Calculated properties

r²SCAN run on PbSi4Ge5 (I-4m2), (001) in-plane biaxial strain of +2% finished: calculated lowest direct bandgap = 0.145 eV
GGA-PBE run on GaBi (R-3m) (remark: doubtful) finished: ΔE relative to the CsCl-type structure = 37.20 meV atom⁻¹
GGA-PBE run on fcc Co finished: Fermi velocity averaged over the Fermi surface = 3.695 10⁵ m/s, spin polarization P close to the Fermi level = -74.44 %, shear modulus (VRH average) = 101.1 GPa, elastic stiffness constant C44 = 142.8 GPa, highest spin moment of any atom = 1.680 μB, polycrystalline shear wave velocity = 3.355 km/s [expt.: C44 = 92 GPa (298 K); Co (P63/mmc): transverse speed of sound = 3000 m/s; Co (cubic close-packed (fcc), nanocrystalline, Fm-3m): ordered moment = 1.8 μB (film, 21.6 nm, for Co, 300 K, SQUID magnetometry); Co (ε, hexagonal, P63/mmc): shear modulus = 76 GPa]
GGA-PBE run on Ir2CoNi5Si8 (Pm), +2% uniaxial deformation along [010], cell otherwise fixed finished: calculated band gap = 0.00 eV
GGA-PBE run on TaWSe4, sheet finished: workfunction = 5.31 eV
DFT-LDA run on CuAu-ordered GaAlN2 (P-4m2) finished: heat of formation = -1.29 eV/atom
GGA-PBE run on WTiC (Pna21), +1.5% biaxial strain in the (001) plane finished: cell volume per atom = 12.9 Å^3/atom
GGA-PBE run on Ti3CN2 (P-3m1), applied [0001]–[11-20] shear of +1.5% finished: electronic DOS in a window of about ±0.2 eV centered on the Fermi energy = 0.394 states/eV per atom, total energy per atom referenced to zero strain = 1.375 meV atom⁻¹, shear stress component = 2.991 GPa
GGA-PBEsol run on cubic perovskite YAlO3, under 5 GPa pressure finished: lattice parameter a = 3.645 Å, calculated density = 5.622 g/cm³, average nearest-neighbour interatomic distance = 1.973 Å, smallest first-neighbour distance of oxygen = 1.822 Å, distance from oxygen to the furthest atom in its first coordination sphere = 1.822 Å, volumetric change = -2.189 % [expt.: YAlO3 (orthorhombic perovskite, Pnma) at ambient pressure: density = 5.35 g/cm³]
HSE run on RbKCl2 (P4/mmm), uniaxial strain ∥ [100]: +0.5% finished: calculated lowest direct bandgap = 6.186 eV
PBE+D3(BJ) run on Sn3SiS2Se6 (P-3m1) finished: hole effective mass (harmonic mean over directions) = 1.935 m_0
PET-MAD-S 1.6 (machine-learned potential) run on CaZnBiF (P-6m2), under 6 GPa pressure finished: cell volume per atom = 27.3 Å^3/atom
GGA-PBEsol run on In2GaAlN4 (Cm) finished: calculated lowest direct bandgap = 0.519 eV
HSE run on Ca2SeTe (P-6m2) finished: calculated lowest direct bandgap = 2.795 eV
r²SCAN run on MnP-type NiSi (Pnma) finished: distance from silicon to the furthest atom in its first coordination sphere = 2.645 Å
Stillinger-Weber (force field) run on Cd2STe (P3m1) finished: lowest optical-branch frequency at the BZ center (negative for an imaginary mode) = 72.11 cm-1
r²SCAN run on LiAuB2C2 (P-3m1) finished: heat of formation = -0.03 eV/atom
rev-vdW-DF2 run on SnMoS4 (P3m1) finished: cell volume per atom = 20.4 Å^3/atom
LDA+U run on ZnCdSe2 (P3m1) finished: hole effective mass (harmonic mean over directions) = 0.250 m_0
PBE+D4 run on Cs2Ba3Sr3 (R3m), uniaxial strain ∥ [0001]: +2% finished: electronic DOS in a window of about ±0.2 eV centered on the Fermi energy = 1.640 states/eV per atom
SevenNet-l3i5 (machine-learned potential) run on HfTiC2 (Pmmn) finished: shear modulus (VRH average) = 173.3 GPa, Young's modulus (Voigt–Reuss–Hill average) = 419.3 GPa
rVV10 run on PtCoNi2B2 (Fmm2) finished: heat of formation = -0.11 eV/atom
r²SCAN run on HgZn3Se4 (P3m1) finished: elastic stiffness constant C33 = 119.8 GPa, elastic stiffness constant C44 = 20.10 GPa, Poisson's ratio from the Hill-averaged bulk and shear moduli = 0.323, v_L (polycrystal) = 3.874 km/s, polycrystalline shear wave velocity = 1.982 km/s, θ_D from elastic constants = 228.3 K
DFT-LDA run on ScInBi2O6 (R3), +2.25% shear strain between [0001] and [11-20] (remark: doubtful) finished: electron band mass = 0.77 m_0